First-principles data

As measured, bulk ZnS (sphalerite, F-43m) has a band gap of 3.6 eV. PBE predicts that a zinc-blende ZnS(110) slab (F-43m) (film 15.2 angstroms in thickness) has a computed smallest direct gap of 2.390 eV. PBEsol+D3 predicts that a sheet of PbHgSe2 (R3m) (3 layers) (remark: doubtful: the gap is so narrow that the bands may be crossed or inverted) has a computed smallest direct gap of 0.083 eV. PBE0@PBE predicts that a K<sub>4</sub>ZnAs<sub>2</sub>(11-20) slab (R-3m) (film 8.5 angstroms in thickness) has a computed smallest direct gap of 1.480 eV. As measured, Mg0.5Zn0.5O (alloy, P63mc) has a band gap of 4.5 eV (film). r2SCAN predicts that an ordered Mg<sub>0.5</sub>Zn<sub>0.5</sub>O(11-20) slab (R3m) (film 6.5 angstroms in thickness) has a computed smallest direct gap of 2.393 eV. HSE06@PBE predicts that an ordered In<sub>0.25</sub>Ga<sub>0.25</sub>Al<sub>0.5</sub>P(010) slab (Cm) (film 5.9 angstroms in thickness) has a computed smallest direct gap of 1.210 eV. When bulk TiS3 (P21/m) is measured, the band gap is 1.07 eV (optical absorption). HSE06 gives a freestanding sheet of TiS<sub>3</sub> (P2<sub>1</sub>/m) (2 layers thick) (remark: doubtful: the run may have ended in a false, metastable or unconverged electronic or spin state) a computed smallest direct gap of 1.101 eV. As measured, bulk MgO (Fm-3m) has a band gap of 8.0 eV (probably optical gap). HSE06@PBE gives the (10-10) surface of wurtzite MgO (P63mc) (5.7 Å film) a computed smallest direct gap of 4.650 eV. HSE06 predicts that AlNbN<sub>2</sub>Br<sub>2</sub> (Pm) has a computed smallest direct gap of 2.992 eV. HSE06@PBE gives an ordered In<sub>0.4</sub>Al<sub>0.6</sub>P(100) slab (Imm2) (film 6.0 angstroms in thickness) a computed smallest direct gap of 1.451 eV. Experimentally, bulk MgSiO3 (enstatite, Pbca) has a band gap of 8.8 eV (300 K, normal-incidence specular reflectance). HSE06@PBE gives the (100) surface of MgSiO3 (C2/m) (10.3 Å film) a computed smallest direct gap of 5.038 eV. Experiment gives GaP0.5As0.5 (alloy, F-43m) a smallest direct gap of 2.04 eV (polycrystal, 1e+17 carriers per cm³, 300 K, electroreflectance). LDA predicts that ordered GaP<sub>0.5</sub>As<sub>0.5</sub> (P-4m2) has a computed smallest direct gap of 0.981 eV. Experiment gives Bi2Se3 (tetradymite-type layered, R-3m) an optical gap of 0.82 eV (few layers, film, 2 layers, optical absorption). PBE+D3(BJ) gives a sheet of rhombohedral Bi2Se3 (R-3m) (1 layer) a computed smallest direct gap of 1.313 eV. In experiments on bulk CsCl (Pm-3m), the band gap is 8.3 eV. LDA predicts that a B1 CsCl(110) slab (film 12.2 angstroms in thickness) has a computed smallest direct gap of 4.073 eV. PBE0@PBE predicts that ordered Ga<sub>0.5</sub>Al<sub>0.5</sub>N (P3m1) has a computed smallest direct gap of 4.540 eV. PBEsol+D3(BJ) gives LaSO (Cmce) a computed smallest direct gap of 1.883 eV. PBE+D4 predicts that a freestanding sheet of AlBr<sub>3</sub> (C2/m) (2 layers thick) has a computed smallest direct gap of 3.874 eV. HSE06@PBE predicts that the (010) surface of AlGaPAs (Pmc21) (6.8 Å film) has a computed smallest direct gap of 2.034 eV. r2SCAN predicts that the (010) surface of HfZrO4 (Pmmn) (8.9 Å film) has a computed smallest direct gap of 3.613 eV. Measurements on bulk Bi2Te1.5S1.5 (alloy, R-3m) find a band gap of 0.2 eV (ARPES at 10-80 K). HSEsol predicts that a sheet of Bi4S3Te3 (Cm) (1 layer) has a computed smallest direct gap of 1.786 eV. LDA gives TlBiSeTe (R3m) a computed smallest direct gap of 0.156 eV. When Ga0.25Al0.75N (alloy, P63mc) is measured, the band gap is 5.2 eV (film, doped, 295 K, photoluminescence). HSE06@PBE gives an ordered Ga<sub>0.25</sub>Al<sub>0.75</sub>N(11-20) slab (P3m1) (film 7.9 angstroms in thickness) a computed smallest direct gap of 3.569 eV. r²SCAN+D4 predicts that a freestanding sheet of ordered In<sub>0.5</sub>Ga<sub>0.5</sub>Se (Pmn2<sub>1</sub>) (layer number N = 1) has a computed smallest direct gap of 2.217 eV. Experimentally, In0.5Ga0.5N (alloy, wurtzite, P63mc) has a band gap of 1.75 eV (film, 295 K, optical absorption). PBE gives an ordered In<sub>0.5</sub>Ga<sub>0.5</sub>N(010) slab (Pmc2<sub>1</sub>) (film 11.7 angstroms in thickness) a computed smallest direct gap of 0.622 eV. r2SCAN predicts that Pb<sub>7</sub>S<sub>6</sub>Se (C2/m) has a computed smallest direct gap of 0.684 eV. PBE0@PBE predicts that an AlTaO<sub>4</sub>(010) slab (Pbcn) (film 5.7 angstroms in thickness) has a computed smallest direct gap of 6.958 eV. Measurements on bulk CdSnO3 (ilmenite, R-3) find a band gap of 3.07 eV. PBE0@PBE gives an ilmenite CdSnO<sub>3</sub>(11-20) slab (R-3) (film 5.5 angstroms in thickness) a computed smallest direct gap of 3.510 eV. When bulk SnSe2 (P-3m1) is measured, the smallest direct gap is 1.62 eV (optical measurement). HSE06@PBE gives a sheet of 1T-SnSe2 (P-3m1) (2 layers) a computed smallest direct gap of 1.560 eV. Experimentally, bulk CdBr2 (R-3m) has a band gap of 4.5 eV. HSEsol gives a freestanding sheet of CdCl2-type CdBr<sub>2</sub> (R-3m) (layer number N = 1) a computed smallest direct gap of 4.471 eV. PBEsol gives a BaCa<sub>2</sub>As<sub>2</sub>(100) slab (Cmc2<sub>1</sub>) (film 4.6 angstroms in thickness) a computed smallest direct gap of 0.790 eV. PBEsol0 gives ordered Si<sub>0.5</sub>Ge<sub>0.5</sub> (P3m1) a computed smallest direct gap of 1.953 eV. PBE0@PBE predicts that a freestanding sheet of LiBiCl<sub>2</sub>Br<sub>2</sub> (Cmmm) (layer number N = 1) has a computed smallest direct gap of 4.821 eV. HSE06@PBE gives a freestanding sheet of BiSbSeTe<sub>2</sub> (R3m) (3 layers thick) a computed smallest direct gap of 0.508 eV.